Simulation summary

willemite-type Zn2GeO4, -3% uniaxial deformation along [0001] by rigid-ion Morse (force field) → strain energy per atom 5.861 meV/atom, uniaxial stress σ (positive in tension) -4.774 GPa
CaH2 [P4_2/mnm, #136] by r²SCAN → volume 15.7 Å^3/atom; vs measured: CaH2 (Pnma): volume = 12.25 Å³/atom (150 K, diffraction)